Q: What does DD-r2SCANH with spin-orbit coupling give for rhombohedral CuZnScS3 (space group R3m)?
A: The theoretical bandgap energy is 2.03 eV.

Task: estimate the hybrid DFT (HSE06) result for vanadium dioxide(B).
Answer: theoretical bandgap energy 0.79 eV
When it is measured, the band gap is 0.6 eV (give or take 0.1, in a phase that strain holds, at an unstated temperature, by infrared spectroscopy and ellipsometry, on a twinned crystal).

Task: estimate the DFT (PBEsol) result for tetragonal LiTa2Ru3 (space group P4/mmm).
Answer: theoretical bandgap energy 0.00 eV

Task: estimate the hybrid DFT (HSE06) result for tetragonal Mg2ZnO3 (space group P4/mmm).
Answer: theoretical bandgap energy 3.97 eV

Q: What does hybrid DFT (HSE06) give for rhombohedral Na2Li2Zn3S5 (space group R3m)?
A: The theoretical bandgap energy is 3.12 eV.

Q: What does DFT (r2SCAN) give for double perovskite Sr2CoNbO6 (space group Fm-3m)?
A: The theoretical bandgap energy is 1.55 eV.

Task: estimate the DFT (r2SCAN) result for hexagonal NaPd6Ag (space group P63/mmc).
Answer: theoretical bandgap energy 0.00 eV

Q: What does G0W0 with spin-orbit coupling give for Sr7Si21N32 (space group Pm)?
A: The theoretical bandgap energy is 3.82 eV.

Q: What does DFT (r2SCAN) give for rhombohedral GaHfOSe2 (space group R3m)?
A: The theoretical bandgap energy is 1.60 eV.

Task: estimate the r2SCAN+rVV10 result for trigonal Na2Y7 (space group P-3m1).
Answer: theoretical bandgap energy 0.00 eV

Q: What does r2SCAN+rVV10 give for rhombohedral Ca2Hf3N5 (space group R-3m)?
A: The theoretical bandgap energy is 0.00 eV.

Task: estimate the hybrid DFT (HSE06) result for orthorhombic HgBeF4 (space group Cmcm).
Answer: theoretical bandgap energy 4.59 eV